Computed values

TiSiO4 (Cmmm), +2% biaxial (001) strain at constant perpendicular cell length by DFT (PBEsol) -> calculated direct band gap 1.119 eV
BaSnF6 (R-3), +1.5% isotropic strain within the (0001) plane by HSE06@PBE -> calculated direct band gap 7.665 eV
cubic CsCaCl3, +3% isotropic strain within the (110) plane by HSEsol -> calculated direct band gap 6.463 eV
MgZnO2 (P3m1) by PBE0@PBE -> calculated direct band gap 3.853 eV; vs experimental value: MgZnO2 (alloy, P63mc): band gap = 4.5 eV (film)
SbOF (P2_1/c) by r2SCAN+rVV10 -> calculated direct band gap 3.328 eV
AlBN2 (P3m1), -1.5% isotropic strain within the (0001) plane by HSE06@PBE -> calculated direct band gap 6.156 eV
Mg3H4Se5 (P-3m1), pressurized to 4 GPa by HSE06 hybrid DFT -> calculated direct band gap 3.306 eV
Cd2HgSeTe2 (P3m1), +1.5% isotropic strain within the (0001) plane by mBJ -> calculated direct band gap 0.545 eV
MgCd2ZnO4 (P3m1) by r2SCAN meta-GGA -> calculated direct band gap 0.588 eV
SnSi2Ge3 (Imm2), +2.4% isotropic strain within the (001) plane by HSE06 hybrid DFT (remark: doubtful: the step to a band edge, which was taken from another method's bands, may not hold here) -> calculated direct band gap 0.693 eV
KTlI2 (P-3m1) by GW (G₀W₀@PBE) -> calculated direct band gap 4.402 eV
ScInN2 (R-3m) by r2SCAN meta-GGA -> calculated direct band gap 3.098 eV
KSn2Cl5 (I4/mcm) by HSE06@PBE -> calculated direct band gap 3.893 eV
LiBiO3 (R-3c) by HSE06+D3(BJ)-ATM -> calculated direct band gap 1.779 eV; vs experimental value: LiBiO3 (Pccn): optical gap = 1.63 eV (diffuse reflectance)
BaSrZr2O6 (Imm2), -3% isotropic strain within the (010) plane by MS2 -> calculated direct band gap 3.999 eV
β-Si3N4 (P63/m), -2.4% biaxial strain in the (0001) plane, other dimensions held by DFT (PBE) -> calculated direct band gap 4.299 eV; vs experimental value: unstrained Si3N4 (γ, spinel, Fd-3m): band gap = 5.05 eV
Ga2AlN3 (R3) by GW (G₀W₀@PBE) -> calculated direct band gap 3.956 eV; vs experimental value: Ga2AlN3 (alloy, P63mc): band gap = 4.09 eV (film, photoluminescence peak)
HfZr3O8 (P-4m2), +2.4% [001] uniaxial strain by DFT (PBE) -> calculated direct band gap 4.206 eV
Mg2CdZn3O6 (Cm), +0.5% biaxial strain in the (001) plane by DFT (PBE) -> calculated direct band gap 0.960 eV
CSiO4 (I4_1md), +1.2% [110] uniaxial strain by HSE06@PBE -> calculated direct band gap 7.054 eV
AgCl (P6_3mc) by HSE06@PBE -> calculated direct band gap 2.618 eV; vs experimental value: AgCl (phase not stated): smallest direct gap = 5.46 eV (4.2 K, exciton peak plus binding energy, optical absorption)
B3AlN2P2 (P3m1) by HSE06 hybrid DFT -> calculated direct band gap 1.680 eV
Al8P7As (Pmm2), +2% uniaxial strain along [010], other dimensions held by PBE0@PBE -> calculated direct band gap 2.825 eV
orthorhombic GeS, +3% isotropic strain within the (100) plane by DFT (PBEsol) -> calculated direct band gap 1.389 eV; vs experimental value: unstrained GeS (Pnma): smallest direct gap = 1.6 eV (single crystal, room-temperature absorption)
Ga4TeSeS2 (P3m1) by r2SCAN+D3(BJ) -> calculated direct band gap 0.620 eV
CuPt-ordered InGaP2 (R3m) by HSE06@PBE -> calculated direct band gap 1.190 eV; vs experimental value: band gap = 1.85 eV (CuPt-ordered, 298 K, ordered alloy, smallest gap observed)
MgSnN2 (P3m1) by HSEsol -> calculated direct band gap 0.661 eV; vs experimental value: MgSnN2 (alloy, Fm-3m): band gap = 2.3 eV
B3N2As (P6_3/mmc) by DFT-LDA -> calculated direct band gap 0.204 eV
SrTiO3 (Amm2), at 4.5 GPa by HSEsol -> calculated direct band gap 3.615 eV; vs experimental value: SrTiO3 (Pm-3m) at ambient pressure: smallest direct gap = 3.85 eV (spectroscopic ellipsometry at room temperature)
cubic perovskite SrHfO3 by DFT (PBE) -> calculated direct band gap 4.106 eV; vs experimental value: SrHfO3 (Pnma): band gap = 6.1 eV (film, spectroscopic ellipsometry)
tetragonal HfO2 by DFT (PBE) -> calculated direct band gap 4.760 eV; vs experimental value: HfO2 (phase not stated): smallest direct gap = 5.9 eV
SnO2 (P4_2/mnm), keeping the TiO2 lattice by HSE06 hybrid DFT -> calculated direct band gap 4.499 eV; vs experimental value: unstrained SnO2 (rutile, P42/mnm): band gap = 3.7 eV (0 K)